formula; symmetry; case; method; remark; result; measured
tetragonal In2CuLiTe4; I-4; -; PBE0+D4; -; theoretical smallest direct gap 1.993 eV; -
trigonal VGe2Sb; P3m1; under 2 GPa; r2SCAN+D3(BJ); -; "lattice constant a 3.869 Å; lattice constant c 20.13 Å; density 6.069 g/cm³; mean distance to the nearest neighbour 2.552 Å; shortest distance from Ge to its first shell of neighbours 2.418 Å; longest distance from Ge to its first shell of neighbours 2.751 Å"; -
hexagonal TaCo6GeSi; P-6; -; GGA-PBEsol; doubtful; spin polarisation near the Fermi level -38.52 %; -
orthorhombic TiBaO3; Amm2; -; PBE0; -; theoretical band gap 4.35 eV; TiBaO3 (perovskite): band gap 3.4 eV (thermal gap (electron-hole ionisation enthalpy), extrapolated to 0 K)
Pb2AlNbO6; P4/mmm; +2% biaxial strain in the (001) plane, other dimensions held; GGA-PBEsol; -; "energy relative to the unstrained cell 13.15 meV/atom; mean in-plane stress, positive in tension 8.157 GPa"; -
cubic Na3OI; Pm-3m; (001) plane strained biaxially by +2.4%, remaining dimensions unchanged; RPBE; -; "energy relative to the unstrained cell 4.431 meV/atom; mean in-plane stress, positive in tension 1.260 GPa"; -
monoclinic ordered InBr0.5I0.5; Cm; +2% (001) biaxial strain; DFT-LDA; -; "energy relative to the unstrained cell 2.672 meV/atom; mean in-plane stress, positive in tension 0.695 GPa"; -
cubic GaAs; -; -1.5% (001) biaxial strain; RPBE; -; volume 24.2 Å³/atom; unstrained GaAs (F-43m): volume 22.59 Å³/atom (diffraction)
trigonal Al3PAs2; P3m1; +1.2% (0001) biaxial strain; GGA-PBEsol; -; "energy relative to the unstrained cell 3.172 meV/atom; mean in-plane stress, positive in tension 1.937 GPa"; -
cubic GaFe3O; Pm-3m; -; WC; -; magnetic moment 1.05 μB/atom; -
orthorhombic Ge2O3; Cmcm; -; DFT-LDA; -; bulk modulus 88 GPa; -
trigonal ordered W0.5Mo0.5Al5; P312; -; PET-OMAD-S (machine-learned potential); -; formation energy -0.19 eV/atom; -